Computed values

## AuAg₂Pt₃Ca₃Sr₃ (C2, no. 5)
HSE06 results
volume: 26.8 Å³/atom

## Sc₂SbAsO₆ (R3m, no. 160), +1.6% biaxial strain in the (10-10) plane
r2SCAN results
volume: 15.0 Å³/atom

## MgSn2P2 (Cmc21)
MACE-MPA-0 (machine-learned potential) results
volume: 25.4 Å³/atom

## CuF₂ (Cmce, no. 64)
rVV10 results
volume: 11.9 Å³/atom
experiment: CuF2 (P21/c): volume = 11.57 Å³/atom (diffraction)

## Sr2Al3 (Fdd2)
r2SCAN results
volume: 28.0 Å³/atom

## NiSi2 (Fm-3m)
r2SCAN results
volume: 13.0 Å³/atom
experiment: volume = 13.17 Å³/atom (diffraction)

## FeCu4S4 (I-42m), at 4.5 GPa
r2SCAN results
volume: 15.9 Å³/atom

## PtRh (I4₁/amd, no. 141)
HISS results
volume: 14.2 Å³/atom

## GaP₃ (R3̄m, no. 166)
r2SCAN results
volume: 17.8 Å³/atom

## CaMgGe3 (Pmn21)
PET-MAD-S 1.6 (machine-learned potential) results
volume: 24.6 Å³/atom

## Cu₂B₂Te₃S (C2, no. 5)
PBEsol results
volume: 19.0 Å³/atom

## SnTiSe₄ (C2/m, no. 12), +2.4% biaxial strain in the (100) plane
rVV10 results
volume: 25.4 Å³/atom